First-principles data

Crystal  Symmetry  Case  Theory  Remark  Ionization potential [eV]  expt.
monoclinic Pt4SSe7  Pm  freestanding sheet, 2-layer slab  DFT (PBEsol)  doubtful  4.77  -
rutile tin(IV) oxide  P42/mnm  (1 0 0)-oriented surface, film 11.9 angstroms in thickness  DFT (PBEsol)  -  8.05  SnO2 (rutile, P42/mnm): ionisation energy = 8.5 eV
2H-SiGe  -  (10-10)-oriented surface, 13.6 Å slab, dangling bonds saturated with H  DFT (PBEsol)  -  4.31  -
W3MoS8  Cm  sheet, 2 layers  HSE06 hybrid DFT  doubtful  5.64  -
monoclinic KO3Cl  P21/m  (010) surface, 8.4 Å film  HSE06@PBE  -  7.70  -
monoclinic BiSbTe3  C2/m  freestanding sheet, 2-layer slab  r2SCAN+rVV10  -  4.91  -
monoclinic ZrSnS4  P2/m  freestanding sheet, 1L nanosheet  HSE03  -  7.05  -
rhombohedral Ge3Si  R3m  (11-20)-oriented surface, 10.0 Å slab, dangling bonds saturated with H  HSE06@PBE  -  4.77  -
t-hafnium(IV) oxide  -  (1 0 0)-oriented surface, film 9.0 angstroms in thickness  DFT (PBE)  -  5.02  -
LiCuClBr  P3m1  (11-20) surface, 3.9 Å film  WC  -  4.37  -
Hf4PtS8Te2  -  sheet  r2SCAN+rVV10  -  5.10  -
gallium mononitride  -  slab model of the (110) surface, thickness of about 8 Å, with substitution of the outermost Ga by In  WC  -  4.78  -